Computed values

AgPS (Pnma) / PBEsol / volume 20 Å³ per atom
Mn₂YLaCSi₂ (Cm) / HSE12 / density of states within about 0.2 eV of the Fermi level 0.258 states/eV per atom
Ni₇Pd₂Fe₂Mn (Pmm2), under biaxial strain of +1.5% in the (001) plane / rMS-RPBEl / density of states within about 0.4 eV of the Fermi level 0.628 states/eV per atom / spin polarisation near the Fermi level -48.99 % / largest spin moment on one atom 3.647 μB
U₂O₂Cl₅ (Cmmm) / TASK (remark: doubtful) / density of states within about 0.2 eV of the Fermi level 0.568 states/eV per atom / spin polarisation near the Fermi level 100 %
PbTi2SnO6 (Amm2), -1.5% uniaxial strain along [100], other dimensions held / r²SCAN / theoretical band gap 1.5 eV
FeLiC₂O₆ (R3̄) / PBEsol (remark: not the ground state; doubtful) / mean electron effective mass 4.05 electron masses
CdCu₂Sc₃ (P4/mmm) / HSE06 / elastic constant C33 104.9 GPa / elastic constant C44 58.05 GPa / Poisson's ratio (Hill average) 0.285 / longitudinal speed of sound in a polycrystal 4.978 km/s / transverse speed of sound in a polycrystal 2.731 km/s / elastic Debye temperature 340.0 K
Ga₂Nb₄BC (P3̄1m) / r²SCAN / density of states within about 0.4 eV of the Fermi level 0.359 states/eV per atom
Ta5Mo2 (C2/m) / vdW-DF-cx / density of states within about 0.2 eV of the Fermi level 0.887 states/eV per atom
C₆H₁₆O₁₄ (P1̄), at 0.5 GPa / HSE06+D3 / theoretical band gap 6.9 eV
GaAl₂P₂As (I4mm), under biaxial strain of +1.5% in the (110) plane / MS-PBEl (remark: doubtful: the cell may not be fully relaxed) / density of states within about 0.2 eV of the Fermi level 0.399 states/eV per atom / energy relative to the unstrained cell 5.958 meV/atom
PbGeSi (P3̄m1), under biaxial strain of +1.2% in the (0001) plane / r²SCAN (remark: doubtful) / energy relative to the unstrained cell 1.507 meV/atom
Sn2BiNbO6 (R3), +3% uniaxial strain along [11-20] / rev-vdW-DF2 / volume 18 Å³ per atom
Fe₂Ca₃O₅F₂ (I4/mmm) / r²SCAN / spin polarisation near the Fermi level -56.48 % / largest spin moment on one atom 3.918 μB
MnRbSe₂ (C2/c) / PBEsol / mean distance from the Mn site to its 4 nearest neighbours 2.329 Å
HgPb₄S₅ (I4) / WC / hole mass (harmonic mean over directions) 0.340 m_e
GdAsSO₂ (Cm) / SevenNet-l3i5 (machine-learned potential) / lowest optical phonon at the zone centre (negative if imaginary) 55.28 cm⁻¹
Ir5Au (Cmmm) / MGGAC / density of states within about 0.2 eV of the Fermi level 1.238 states/eV per atom
K₂MgSiTeSe₃ (Cm), in the MgTl₂SiTeSe₃ lattice / AK13 (remark: doubtful) / hole mass (harmonic mean over directions) 1.071 m_e
Pd₈W (I4/mmm) / MACE-MPA-0 (machine-learned potential) / elastic constant C44 94.48 GPa / Poisson's ratio (Hill average) 0.332 / longitudinal speed of sound in a polycrystal 4.676 km/s / transverse speed of sound in a polycrystal 2.344 km/s / elastic Debye temperature 314.8 K
Al₃InPAs₃ (P3m1) / PBEsol / formation energy -0.4 eV per atom
MoV₂Ge₂ (P4/mbm), under biaxial strain of +2% in the (110) plane / r²SCAN / density of states within about 0.2 eV of the Fermi level 0.813 states/eV per atom / energy relative to the unstrained cell 10.85 meV/atom / mean in-plane stress, positive in tension 5.915 GPa
Ag₂SO₃ (P2₁/c) / r²SCAN / volume 15 Å³ per atom [measured: volume 14.69 Å³/atom (diffraction)]
NbLaPb₂O₆ (C2/m) / PBEsol / volume 15 Å³ per atom